GeSb2S4, sheet / MS2 (remark: doubtful: it includes the strain energy of another functional's geometry) / formation energy from the elements: -0.19 eV/atom
AlGaP2 (space group P-4m2), 1 + 1 superlattice / revPBE / atomic volume: 21.5 Å^3/atom
europium digermanide (EuGe2) (space group P6/mmm) / PW91 / total magnetic moment per atom: 2.35 Bohr magnetons per atom
BaAgAs (space group P63/mmc) / PBE / theoretical energy band gap: 0.00 eV
TiCoPtAl (space group Pmmm) / PBEsol / atomic volume: 13.5 Å^3/atom
Cu3TeSe (space group Pmm2), 3 + 3 superlattice / PBEsol / D_calc: 7.561 g cm⁻³ / average distance from each atom to its closest neighbor: 2.482 Å / a: 3.907 Å / unit-cell parameter b: 11.67 Å / c-axis length: 5.739 Å / average distance from Te to its 5 nearest neighbors: 2.657 Å
SrPbBiTaO6 (space group Amm2), 2 + 2 superlattice / r2SCAN / hole eff. mass (directional harmonic avg.): 0.657 m_0
Al3Ga3P4As2 (space group Cm), 1 + 1 superlattice / PBEsol / D_calc: 3.699 g cm⁻³ / average distance from each atom to its closest neighbor: 2.374 Å / a: 20.24 Å / unit-cell parameter b: 3.900 Å / c-axis length: 6.411 Å / interaxial angle β in the conventional cell: 90.00 °
zinc aluminum sulfide (ZnAl2S4), two-dimensional (2D) nanosheet / HSE06 (remark: doubtful) / work function: 3.19 eV
HfSSe, two-dimensional (2D) nanosheet, two layers, parallel, S over S / PBE0@PBE / theoretical minimum vertical band gap: 3.214 eV
PtTe, two-dimensional (2D) nanosheet, two layers, turned 180°, Te over Pt / rev-vdW-DF2 / N(E) within ~0.2 eV of E_F: 0.519 states/eV per atom / interlayer binding energy of the bilayer: 0.527 J/m²
Y2MnNiCo2 (space group Pmna), 2 + 2 superlattice / PBEsol / total magnetic moment per atom: 0.35 Bohr magnetons per atom
TiPt2NiSi4 (space group Pm) / rSCAN (remark: doubtful: the average over energy may be far from the value at the Fermi level itself, and can even change the other way) / N(E) within ~0.4 eV of E_F: 0.475 states/eV per atom
Al2B2N2AsP (space group P3m1), 2 + 2 superlattice / PBE / hole eff. mass (directional harmonic avg.): 0.328 m_0
Ti4GaSn (space group P-3m1), 2 + 2 superlattice / MACE-MPA-0 (machine-learned potential) / formation energy from the elements: -0.37 eV/atom
ThAg2 (space group P6/mmm) / AM05 / atomic volume: 22.0 Å^3/atom; vs lab value: volume = 22.65 Å³/atom (diffraction)